Computed values

compound	space group	experimental value	method	mean atomic volume [A^3/atom]
zinc-blende HgSe	F-43m	volume 27.98 Å³/atom (diffraction)	r2SCAN	30